compound, space group, system, functional, result, measured
zinc-blende GaN, -, +3% biaxial strain in the (001) plane, HSE06@PBE, calculated smallest direct gap 2.639 eV, "unstrained GaN (zinc-blende, F-43m): band gap 3.27 eV (approximate value)"
Mo2W5N7, No. 187, +4.5% shear strain between [0001] and [11-20], LDA, density of states within about 0.4 eV of the Fermi level 0.519 states/eV per atom, -
GaPbGeH, No. 156, -, HSE06, calculated band gap 0.00 eV, -
Re2ZrO8, -, nanosheet, revPBE, work function 5.04 eV, -
TiZrBa2O6, No. 123, -1% biaxial strain in the (001) plane, rigid-ion Morse (force field), "energy relative to the unstrained cell 3.012 meV/atom; mean in-plane stress, positive in tension -3.576 GPa", -
Nb2O5, No. 59, -, r²SCAN+rVV10, hole mass (harmonic mean over directions) 2.175 m_e, -
Al4SbPS3, No. 187, -, PBEsol, formation energy -0.37 eV per atom, -
SnAl2BaO6, No. 123, -, PBEsol, formation energy -2.37 eV per atom, -
1T-TaS2, -, +0.5% uniaxial strain along [1-100], PBE+D3(BJ), volume 18.5 Å³ per atom, unstrained TaS2 (Fmm2): volume 35.06 Å³/atom (diffraction)
trigonal GeSb4Te7, -, +1% biaxial strain in the (0001) plane, rVV10, lattice constant a 4.421 Å; lattice constant c 23.69 Å; density 6.016 g/cm³; mean distance to the nearest neighbour 3.084 Å; shortest distance from Ge to its first shell of neighbours 3.070 Å; longest distance from Ge to its first shell of neighbours 3.070 Å, "unstrained GeSb4Te7 (hexagonal layered 12-layer stack, P-3m1): a = 4.24, c = 23.8 Å (powder X-ray diffraction); unstrained GeSb4Te7 (trigonal, P-3m1): density 6.503 g/cm³ (calculated from lattice parameters)"
BeCe2As2Te, P-6m2, -, PBEsol, density 5.100 g/cm³; mean distance to the nearest neighbour 2.534 Å; lattice constant a 4.476 Å; lattice constant c 10.63 Å; mean distance from the Ce site to its 3 nearest neighbours 2.870 Å, -
V2O3, No. 166, at 2 GPa, PBEsol, volume 17.2 Å³ per atom, V2O3 (R-3c) at ambient pressure: volume 9.88 Å³/atom (diffraction)